Calculated properties

formula	symmetry	system	theory	cell volume per atom [A^3/atom]	experimental value
InGa2As3	Imm2	pressure: 2 GPa	DFT-PBEsol	23.7	-
Hf3NbO8	Amm2	+1.5% biaxial strain in the (001) plane	CHGNet 0.3.0 (machine-learned potential)	11.5	-
V2RuCoSi2	Pmn2_1	-	DFT (r2SCAN)	12.7	-
ordered GeS0.25Se0.75	Pm	(001) biaxial strain, ε = -3%	rev-vdW-DF2	21.7	-
Nb	Im-3m	-	vdW-DF-cx	17.6	volume = 17.98 Å³/atom (diffraction)
GeBi4Te7	P-3m1	(0001) biaxial strain, ε = -0.5%	GFN1-xTB (tight binding)	28.8	-
LaZn	Pm-3m	-	DFT-PBEsol	25.1	volume = 26.37 Å³/atom (diffraction)
CsAuSe	Cmcm	-	DFT-PBEsol	35.4	volume = 35.34 Å³/atom (diffraction)
yttrium orthoaluminate (YAlO3)	R-3c	pressure: 2 GPa	DFT-PBE	10.3	YAlO3 (P63/mmc) at ambient pressure: volume = 12.34 Å³/atom (diffraction)
Li4SrSe2Br2	P4/mmm	-	PBE+D3(BJ)	24.6	-
Ta5TiC6	C2/m	-3% biaxial strain in the (001) plane	DFT (r2SCAN)	10.6	-
TaW6	I4/mmm	(001) biaxial strain, ε = +0.75%	DFT-PBE	16.6	-
GeSi2N4	Pm	pressure: 10 GPa	DFT-PBE	10.8	-
LaAgOSe	I41md	-	PET-MAD-S 1.6+D3(BJ) (machine-learned potential)	20.0	-
Ba2ZrTiO6	P4/mmm	+2% uniaxial strain parallel to [001]	PET-OMat-S (machine-learned potential)	14.3	-
Sr2PbSnO6	P4/mmm	-	DFT-PBE	14.8	-
spinel Ni3O4	-	(001) biaxial strain, ε = +2%	PET-OMat-S (machine-learned potential)	10.3	-
CoCuSn2	P-3m1	(11-20) biaxial strain, ε = -2.4%	DFT-PBEsol	16.9	-
ordered W0.25Mo0.75N	C2/m	(100) biaxial strain, ε = -1.2%	DFT (r2SCAN)	9.9	-
MgCd2ZnS4	P3m1	+1% uniaxial strain parallel to [1-100]	PET-OMat-S (machine-learned potential)	24.0	-
Cd3STe2	Cm	-	PET-OMAD-S (machine-learned potential)	30.8	-
ordered Sn0.25Si0.75C	Amm2	+4.5% uniaxial strain parallel to [001]	revPBE	12.3	-
NbVAsP	Imm2	-	DFT-PBE	15.7	-
famatinite-type Cu3AsSe4	-	+1.5% uniaxial strain parallel to [001]	DFT-PBEsol	21.1	-